Simulation summary

With r²SCAN, we obtain for Cu1 Ga2 Li1 Se4 (I-42m) an atomic volume of 22.3 Å^3/atom.

Calculations on MnTeS4 (P2/m) with r2SCAN+rVV10 yield an atomic volume of 21.2 Å^3/atom.

Calculations on Hf1 Pt9 Y2 (P4/mmm) with r²SCAN yield an atomic volume of 16.8 Å^3/atom.

With r²SCAN, we obtain for Co1 Ni2 Te2 (Ibam) an atomic volume of 16.2 Å^3/atom.

With r²SCAN, we obtain for K2NaNbO4 (I-4) an atomic volume of 17.9 Å^3/atom.

With r²SCAN, we obtain for Ir1 Na1 O6 Sr2 (P21/c) an atomic volume of 13.4 Å^3/atom.

With r2SCAN+rVV10, we obtain for Nb1 Ni1 Pd1 Te3 (P21/m) an atomic volume of 23.8 Å^3/atom.

With r²SCAN, we obtain for Ba2Ca4Ni (I4/mmm) an atomic volume of 47.9 Å^3/atom.

With r²SCAN, we obtain for Ge3 Ni2 Sc3 (Cmcm) an atomic volume of 16.4 Å^3/atom.

Calculations on tungstia (R-3c) with r²SCAN yield an atomic volume of 13.1 Å^3/atom. When WO3 (P21/c) is measured, the volume is 13.24 Å³/atom (diffraction).

Calculations on Cl7 Cs3 P1 (P4/mbm) with r2SCAN+rVV10 yield an atomic volume of 30.9 Å^3/atom.

Calculations on Ag1 Br5 Ca1 Hg1 (C2/c) with r2SCAN+rVV10 yield an atomic volume of 34.0 Å^3/atom.

Calculations on InPO4·H2O (P-1) with r²SCAN yield an atomic volume of 10.3 Å^3/atom. As measured, it has a volume of 10.28 Å³/atom (diffraction).

Calculations on Mo6 O24 Rb8 Th1 (C2/c) with r²SCAN yield an atomic volume of 18.2 Å^3/atom. Experimentally, Mo6 O24 Rb8 Th1 (C2/c) has a volume of 18.09 Å³/atom (293 K, diffraction).

With r2SCAN+rVV10, we obtain for Br4 F2 Rb2 Re1 (C2/m) an atomic volume of 27.9 Å^3/atom.

With r²SCAN, we obtain for P3 Tm1 Zn3 (P63/mmc) an atomic volume of 19.0 Å^3/atom.

Calculations on H20 N8 O12 P4 (P-1) with r2SCAN+rVV10 yield an atomic volume of 8.9 Å^3/atom.

With r²SCAN, we obtain for Al2 Pt1 Zr1 (Cmcm) an atomic volume of 17.1 Å^3/atom.

Calculations on Ag2 Br5 Mn1 (Cm) with r2SCAN+U+rVV10 yield an atomic volume of 27.9 Å^3/atom.

With r2SCAN+U, we obtain for Cr3 Mn1 O24 P6 Te2 (P1) an atomic volume of 12.6 Å^3/atom.

Calculations on La1 Pd2 Sb2 Sr1 (P-3m1) with r2SCAN+rVV10 yield an atomic volume of 26.1 Å^3/atom.

With r2SCAN+rVV10, we obtain for Bi2 Se4 Sn1 (Cmcm) an atomic volume of 28.6 Å^3/atom.

Calculations on Ag5 Au2 Pd3 (P-1) with r²SCAN yield an atomic volume of 16.5 Å^3/atom.

With r2SCAN+U, we obtain for Mn1 O6 Pd1 Ru1 (C2/c) an atomic volume of 10.5 Å^3/atom.

With r²SCAN, we obtain for Na2Cr2AsS6 (C2/m) an atomic volume of 19.6 Å^3/atom.

Calculations on Co2 Cr3 Mn3 O16 (Cm) with r2SCAN+U yield an atomic volume of 10.0 Å^3/atom.

With r²SCAN, we obtain for Ge1 Mn1 Pr1 (P4/nmm) an atomic volume of 22.1 Å^3/atom.

With r²SCAN, we obtain for Co1 Pd1 (Cmcm) an atomic volume of 13.1 Å^3/atom.

Calculations on O9 Pa2 Pu1 Rb3 (P-3m1) with r²SCAN yield an atomic volume of 16.5 Å^3/atom.

With r²SCAN, we obtain for Fe3 Mo1 (Pm-3n) an atomic volume of 12.7 Å^3/atom.

With r²SCAN, we obtain for La2Mo2Si2C (C2/m) an atomic volume of 19.5 Å^3/atom.

With r²SCAN, we obtain for Co1 La5 Pb3 (P63/mcm) an atomic volume of 32.2 Å^3/atom.